Calculated properties

Compound & Symmetry & Case & Functional & Remark & Calculated band gap [eV] & experimental value \\
\hline
Mg2GeSiN4 & Pc & +3.6% uniaxial strain along [100], other dimensions held & PBEsol & - & 3.16 & - \\
ZrTe & Fm-3m & - & LDA & - & 0.00 & - \\
niobium(V) oxide & #59 & - & PBE0+D3(BJ) & - & 4.35 & Nb2O5 (phase not stated): band gap 3.4 eV (approximate) \\
Ca$_2$SnPBr$_3$ & #123 & - & LDA & - & 0.00 & - \\
GeSi$_2$O$_6$ & #5 & +1.6% uniaxial deformation along [001] & PBEsol & - & 4.50 & - \\
YScAl$_2$N$_4$ (yttrium scandium aluminum nitride) & #47 & - & HSE03 & - & 1.67 & - \\
Fe$_2$Ga intermetallic & #65 & constrained to the Fe$_2$Sn lattice & PBE & - & 0.00 & - \\
Pt$_3$Se$_4$S$_2$ & - & 2D form & HSE06@PBE & - & 2.10 & - \\
SnO2 & Fd-3m & - & GW (G0W0 from PBE) & - & 3.34 & SnO2 (P42/mnm): band gap 3.6 eV (n-type) \\
SnScSbS$_4$ & #119 & - & LDA & doubtful: the gap is so narrow that the bands may be crossed or inverted & 0.12 & - \\
GaAlO$_3$ (gallium aluminum oxide) & #160 & ε$_{biax}$ = +2% in the (0001) plane & B3LYP & - & 4.48 & GaAlO3 (alloy, R-3c): band gap 6.45 eV (film, XPS energy-loss onset) \\
PtPd$_3$Ge$_4$ (platinum palladium germanide) & #6 & ε$_{biax}$ = -2% in the (001) plane & PBE & - & 0.00 & - \\
rhombohedral LAO & #167 & +2.4% uniaxial deformation along [1$\bar{1}$00] & LAK & - & 4.24 & unstrained LaAlO3 (R-3c): band gap 5.6 eV (single crystal, optical measurement) \\
Li$_2$PNbS$_6$ & #146 & -1% uniaxial deformation along [1$\bar{1}$00] & PBE0@PBE & doubtful: the k-points may have missed a band edge, or a crossing of bands & 2.08 & - \\
Mg$_2$HgIn$_2$Pb intermetallic & #6 & ε$_{biax}$ = -2% in the (010) plane & PBE & - & 0.00 & - \\
ordered Hf$_{0.25}$Ti$_{0.75}$N & #12 & - & LDA (VWN) & - & 0.00 & - \\
TaMoS2Se2 & - & sheet, +1% biaxial strain in its plane & PBEsol & - & 0.00 & - \\
BiCoS$_3$ (bismuth cobalt sulfide) & #99 & -2% uniaxial deformation along [001] & PBE & - & 0.00 & - \\
ordered Hf$_{0.75}$Zr$_{0.25}$O$_2$ & #115 & under an applied pressure of 12 GPa & HSE06@PBE & - & 6.33 & - \\
Sc$_3$InGaN$_5$ (scandium indium gallium nitride) & #107 & - & PBE0 & - & 2.23 & - \\
ordered Ge$_{0.625}$Si$_{0.375}$ & #156 & +3% biaxial (0001) strain at constant perpendicular cell length & PBE & - & 0.00 & - \\
SrMoO$_2$S & #123 & - & PBEsol & - & 0.00 & - \\
YCI & - & 2D form, uniaxial strain of +2.25% parallel to the shortest primitive vector & LDA & - & 0.00 & - \\
aluminum nitride & #225 & under an applied pressure of 10 GPa & HSE06@PBE & - & 6.30 & AlN (2H, P63mc) at ambient pressure: band gap 6.2 eV (300 K) \\
SnHfO$_4$ (tin hafnium oxide) & #216 & - & PBE & - & 3.68 & - \\
zinc-blende ZnS & F-43m & - & PBE & - & 2.02 & band gap 3.6 eV (sphalerite) \\
Zr2Ti2NbN5 & Immm & +3% biaxial strain in the (100) plane & vdW-DF-cx & - & 0.00 & - \\
CsLaO2 & P63/mmc & - & HSE06@PBE & - & 4.40 & - \\
ordered Sn$_{0.5}$Si$_{0.5}$O$_2$ & #20 & ε$_{biax}$ = +2% in the (001) plane & B3LYP & - & 5.08 & - \\
Y2InGaO6 & P-6m2 & at 6 GPa & HSE06@PBE & - & 3.89 & - \\
KAgMnS$_2$ (potassium silver manganese sulfide) & #119 & - & PBE & not the ground state & 0.71 & - \\
K2NiF4-type C2S & #139 & ε$_{biax}$ = -1% in the (110) plane & HSE06@PBE & - & 6.45 & - \\